Computed values

| crystal | symmetry | case | measured | functional | remark | intrinsic resistivity at 300 K [uOhm cm] |
|---|---|---|---|---|---|---|
| NaCl-type lutetium monosulfide | - | - | - | PBEsol | doubtful | 21.0 |
| RuMo | R-3m | - | - | PBEsol | - | 15.1 |
| NaTl-type LiZn | Fd-3m | applied [001]–[110] shear of +5.4% | - | PBEsol | - | 7.7 |
| Zr2Ni | I4/mcm | +2.4% strain applied along the [100] axis | - | r2SCAN | - | 87.3 |
| Ta2RhAl5 | P4/mmm | - | - | PBEsol | - | 69.6 |
| δ′-niobium(III) nitride | - | - | NbN (fcc, Fm-3m): resistivity 78 μΩ cm | r2SCAN | - | 18.1 |
| Mo2CGe | P63/mmc | - | - | PBEsol | - | 31.5 |
| Pt (platinum) | Fm-3m | - | resistivity 10.6 μΩ cm (face-centered cubic) | r2SCAN | doubtful | 10.5 |
| TaWSi4 | P4/mmm | - | - | r2SCAN | - | 14.8 |
| ε-tantalum(III) nitride | P-62m | - | resistivity 128 μΩ cm (ε) | r2SCAN | - | 11.2 |
| rock-salt hafnium(III) nitride | - | - | resistivity 33 μΩ cm (295 K, handbook value) | r2SCAN | - | 15.8 |
| α-nickel sulphide | P6_3/mmc | - | - | PBEsol | - | 41.3 |